Calculated properties

InB6As7 (space group R3); HSE06; computed smallest direct gap 2.839 eV; hole mass (harmonic mean over directions) 0.244 m_e
RuVMo2N2 (space group Amm2); PBEsol; energy of formation -0.33 eV/atom
FeBi2F8 (space group #12), (001)-plane biaxial strain: +1%; PET-OMat-S (machine-learned potential); energy relative to the unstrained cell 1.047 meV/atom; mean in-plane stress, positive in tension 1.100 GPa
thiourea (CH4N2S) (space group Pnma), +1.2% uniaxial strain along [001]; r²SCAN; hole mass (harmonic mean over directions) 1.487 m_e
YScGa2N4 (space group #119); PET-MAD-S 1.6 (machine-learned potential); energy of formation -1.05 eV/atom
Pb3O4 (space group P21/c); rVV10; shear modulus (Hill average) 16.75 GPa; Young's modulus (Hill average) 41.96 GPa; Poisson's ratio (Hill average) 0.252
Ir7In (space group Fm-3m); PET-MAD-S 1.6 (machine-learned potential); shear modulus (Hill average) 156.3 GPa; Young's modulus (Hill average) 393.1 GPa; elastic constant C11 422.7 GPa; elastic constant C12 193.2 GPa; elastic constant C44 192.3 GPa; Poisson's ratio (Hill average) 0.257
Sc2InB2N5 (space group #160), under 1.5 GPa pressure; r²SCAN; density of states within about 0.2 eV of the Fermi level 0.366 states/eV per atom
TiCoPtAl (space group #216); PET-OMat-S (machine-learned potential); bulk modulus 172 GPa
Mg2AuInS4 (space group I-42m), +3% biaxial strain in the (001) plane; WC; computed band gap 1.03 eV
V3Ga (space group #194), keeping the V3Sn lattice; r²SCAN+rVV10; net moment 0.53 μB/atom
Sr2AuP (space group R3m), on the lattice of Ba2AuP; r²SCAN; shear modulus (Hill average) 8.16 GPa; Young's modulus (Hill average) 20.82 GPa; elastic constant C11 41.30 GPa; elastic constant C12 10.94 GPa; elastic constant C13 2.68 GPa
Sr3Bi2O8 (space group #166); PBEsol; energy of formation -1.80 eV/atom
Ti2Nb2B3 (space group #166); r²SCAN; density of states within about 0.2 eV of the Fermi level 0.844 states/eV per atom
Ga2AlNSb2 (space group #156); BEEF-vdW; density of states within about 0.4 eV of the Fermi level 0.248 states/eV per atom
LiTaO3 (space group #62), under 12 GPa pressure; DD-r²SCANH (remark: doubtful: the step to a band edge, which was taken from another method's bands, may not hold here); computed band gap 5.21 eV; vs experiment: LiTaO3 (near-stoichiometric ferroelectric LiTaO3, R3c) at ambient pressure: optical gap 4.7 eV (UV-visible-NIR absorption)
Pb4SSeTe2 (space group #74), applied [010]–[001] shear of +3%; r²SCAN; mean distance to the nearest neighbour 3.097 Å; shortest distance from S to its first shell of neighbours 3.040 Å; longest distance from S to its first shell of neighbours 3.053 Å
delafossite CuInO2 (space group #166), applied [0001]–[11-20] shear of +3.38%; HSE06 (remark: doubtful); hole mass (harmonic mean over directions) 2.337 m_e
PbNb6O16 (space group #38); r²SCANh; computed smallest direct gap 3.437 eV
MgPt2 (space group #227); LDA (remark: without LO-TO splitting); top optical phonon 281 cm-1
Ti3Co2Au3 (space group #189), under 2 GPa pressure; rMS-RPBEl; density of states within about 0.2 eV of the Fermi level 0.698 states/eV per atom
TiNb3CN3 (space group #156), (0001)-plane biaxial strain: +1.6%; HSE06; computed band gap 0.00 eV
Ti3CoNi2Si3 (space group P3m1); r²SCAN; density of states within about 0.2 eV of the Fermi level 0.497 states/eV per atom
PICl6 (space group #113), under 4 GPa pressure; SevenNet-l3i5+D3(BJ) (machine-learned potential); volume 24.4 Å³/atom
Sr4SeTe3 (space group Cmmm), +2.4% uniaxial strain along [100]; HSE06 (remark: doubtful); mean electron mass 0.35 m_e
Cr2B (space group #140); WC; density of states within about 0.2 eV of the Fermi level 0.873 states/eV per atom
Sc3TiO (space group #221), keeping the Sc3SnO lattice; LDA; net moment 0.00 μB/atom
Nb3B4 (space group #71); SevenNet-0 (machine-learned potential); energy of formation -0.80 eV/atom
LiHgPS4 (space group #82); r²SCANh; computed band gap 3.35 eV
TaTiW2 (space group #131); EAM (force field); shear modulus (Hill average) 100.0 GPa; Young's modulus (Hill average) 260.3 GPa; highest zone-centre vibration of the computed cell 276.3 cm⁻¹; energy relative to the Fm-3m order -26.56 meV/atom; Poisson's ratio (Hill average) 0.301; longitudinal speed of sound in a polycrystal 4.869 km/s
Sn3Si2 (space group R-3m), at 1 GPa; r²SCAN; lattice constant a 4.303 Å; lattice constant c 52.83 Å; density 4.850 g/cm³; mean distance to the nearest neighbour 2.546 Å; shortest distance from Si to its first shell of neighbours 2.340 Å; longest distance from Si to its first shell of neighbours 2.620 Å
BaBi2HfO6 (space group #146); DD-RSH-CAM; onset of strong absorption (10 per μm) 4.820 eV; reflectance at 589 nm 14.45 %; refractive index at 589 nm 2.226; extinction coefficient at 589 nm 0.000; refractive index at 193 nm 2.804; extinction coefficient at 193 nm 1.052